Simulation summary

Within TPSS, cubic HgF2 (P = 3 GPa) is found to have a hole mass (harmonic mean over directions) of 2.364 m_e. Within MACE-MPA-0 (machine-learned potential), TiAgAl (space group I4mm, tetragonal) is found to have a formation energy of -0.20 eV/atom. In experiments on unstrained CuCl (F-43m), the optical gap is 3.2 eV (Z3 exciton absorption). CuCl (space group F-43m, cubic) (keeping the CuBr lattice) was studied in GW (G0W0 from PBE), where its calculated band gap equals 1.33 eV. In2ScN3 (space group P-3m1, trigonal) was studied in r2SCAN, where its mean electron effective mass equals 0.17 m_e. anti-CdI2-type Ag2F (uniaxially strained by +2% along [1-100], zero transverse strain) was studied in r2SCAN, where its lowest optical phonon at the zone centre (negative if imaginary) equals 78.04 cm⁻¹. Within Stillinger-Weber (force field), CdZnSe2 (space group P-4m2, tetragonal) (P = 6 GPa) is found to have a volume of 23.0 Å³/atom. Mg7Zn (space group P-6m2, hexagonal) was studied in PBE, where its density of states within about 0.4 eV of the Fermi level equals 0.321 states/eV per atom. Measurements on TaC (Fm-3m) find a volume of 11.04 Å³/atom (diffraction). Within PBEsol, rock-salt TaC (space group Fm-3m) is found to have a volume of 10.9 Å³/atom. RbO3Cl (space group R3m) (on the lattice of RbO3Br) was studied in MACE-MPA-0 (machine-learned potential) (remark: doubtful: it relaxed to a cell whose proportions differ from the given one's by over 8%), where its elastic constant C44 equals 8.48 GPa, its Poisson's ratio (Hill average) equals 0.310, its longitudinal speed of sound in a polycrystal equals 2.984 km/s, its transverse speed of sound in a polycrystal equals 1.565 km/s and its elastic Debye temperature equals 190.5 K. 2H-SiC (-2.25% isotropic strain within the (10-10) plane) was studied in GFN1-xTB (tight binding), where its energy relative to the unstrained cell equals 17.04 meV/atom and its mean in-plane stress, positive in tension equals -10.99 GPa. Within r2SCAN, WGeTi (space group I4mm, tetragonal) is found to have an elastic constant C13 of 118.8 GPa, an elastic constant C33 of 380.9 GPa, an elastic constant C44 of 98.76 GPa, a Poisson's ratio (Hill average) of 0.272, a longitudinal speed of sound in a polycrystal of 5.535 km/s and a transverse speed of sound in a polycrystal of 3.099 km/s. Within SCAN, BaHgO2 (space group R-3m, rhombohedral) (-1% isotropic strain within the (0001) plane) is found to have an energy relative to the unstrained cell of 1.184 meV/atom and a mean in-plane stress, positive in tension of -0.642 GPa. AuCd (space group P6_3/mmc, hexagonal) (keeping the AuSn lattice) was studied in PBEsol, where its density of states within about 0.2 eV of the Fermi level equals 0.268 states/eV per atom, its mean Fermi velocity equals 11.12 10⁵ m/s, its Drude plasma energy (mean over directions) equals 6.933 eV, its Drude plasma energy (in the basal plane) equals 7.072 eV, its Drude plasma energy (along c) equals 6.647 eV and its resistivity times mean free path, ρλ (mean over directions) equals 12.71 10⁻¹⁶ Ω m². Experiment gives AgInSe2 (I-42d) a longitudinal speed of sound of 3.3 km/s (by ultrasonic resonance interference, on a polycrystal). Experiment gives AgInSe2 (tetragonal chalcopyrite, I-42d) a transverse speed of sound of 1.515 km/s (ceramic, ultrasonic resonance interference). Within PBEsol, AgInSe2 (space group R-3m) is found to have an elastic constant C13 of 58.73 GPa, an elastic constant C33 of 99.48 GPa, an elastic constant C44 of 12.98 GPa, a Poisson's ratio (Hill average) of 0.380, a longitudinal speed of sound in a polycrystal of 3.712 km/s and a transverse speed of sound in a polycrystal of 1.634 km/s. Within PBEsol, Zn2STe (space group P3m1, trigonal) (+2% isotropic strain within the (0001) plane) is found to have a shear modulus (Hill average) of 25.68 GPa, a Young's modulus (Hill average) of 66.38 GPa, an elastic constant C11 of 86.22 GPa, an elastic constant C12 of 36.62 GPa and an elastic constant C13 of 31.23 GPa. Within PBE, OsSi (space group P2_13, cubic) (keeping the CoSi lattice) (remark: without LO-TO splitting) is found to have a highest zone-center phonon frequency of 590 cm-1. Within r2SCAN, WRe (space group Pm-3m, cubic) is found to have a phonon-limited resistivity at 300 K of 19.0 μΩ cm. Within r2SCAN, Li (space group Im-3m, cubic) is found to have a density of states within about 0.2 eV of the Fermi level of 0.437 states/eV per atom and a mean Fermi velocity of 9.322 10⁵ m/s. Ta2WCu (space group P4/mmm, tetragonal) was studied in LDA (remark: without LO-TO splitting), where its highest zone-center phonon frequency equals 205 cm-1. purple plague (AuAl2) (space group Fm-3m, cubic) was studied in r2SCAN, where its density of states within about 0.2 eV of the Fermi level equals 0.293 states/eV per atom, its mean Fermi velocity equals 11.23 10⁵ m/s, its Drude plasma energy (mean over directions) equals 7.753 eV and its resistivity times mean free path, ρλ (mean over directions) equals 10.10 10⁻¹⁶ Ω m². Within PBE, TiRuCN (space group P3m1, trigonal) (keeping the TiHfCN lattice) is found to have a calculated band gap of 0.00 eV. SbAl2P2As (space group P3m1, trigonal) was studied in PET-MAD-S 1.6 (machine-learned potential), where its lowest optical phonon at the zone centre (negative if imaginary) equals 51.35 cm⁻¹. ScAlN2 (space group R3m) was studied in PBE, where its calculated band gap equals 3.04 eV. When unstrained ReO3 (cubic, Pm-3m) is measured, the density is 7.424 g/cm³ (293 K, X-ray density). Within PBEsol, cubic ReO3 (+2.4% isotropic strain within the (001) plane) is found to have a density of 7.078 g/cm³, a mean distance to the nearest neighbour of 1.892 Å, a shortest distance from Re to its first shell of neighbours of 1.866 Å, a longest distance from Re to its first shell of neighbours of 1.918 Å and a strain normal to the (001) plane of -0.380 %. When unstrained SnO2 (P42/mnm) is measured, the band gap is 3.6 eV (300 K, optical). rutile SnO2 (-0.5% [001] uniaxial strain) was studied in HSE06@PBE, where its calculated band gap equals 2.76 eV. Li2RhAl (space group F-43m, cubic) was studied in PBEsol, where its elastic constant C44 equals 60.93 GPa, its Poisson's ratio (Hill average) equals 0.302, its longitudinal speed of sound in a polycrystal equals 5.575 km/s, its transverse speed of sound in a polycrystal equals 2.969 km/s and its elastic Debye temperature equals 419.3 K. NiSi3P4 (space group I-42m, tetragonal) (-1% isotropic strain within the (001) plane) was studied in PBEsol, where its energy relative to the unstrained cell equals 1.933 meV/atom and its mean in-plane stress, positive in tension equals -1.766 GPa. GaAl2P2Sb (space group I-4m2, tetragonal) was studied in PBEsol+D3(BJ), where its hole mass (harmonic mean over directions) equals 0.229 m_e. CaMgS2 (space group P4/mmm) was studied in PBE, where its volume equals 20.8 Å³/atom. Experimentally, ZnS (P63mc) has a density of 4.09 g/cm³ (wurtzite 2H, X-ray density) and a = 3.823, c = 6.256 Å (2H wurtzite, pure end member of linear composition fit). hexagonal ZnS was studied in PBEsol, where its density equals 4.199 g/cm³, its mean distance to the nearest neighbour equals 2.321 Å, its lattice constant a equals 3.785 Å, its lattice constant c equals 6.213 Å and its mean distance from the S site to its 4 nearest neighbours equals 2.322 Å. B2NP (space group P-4m2, tetragonal) was studied in GLLB-SC, where its mean electron effective mass equals 0.31 m_e. Pt3Cd (space group Pm-3m) was studied in PBE, where its formation energy equals -0.18 eV/atom.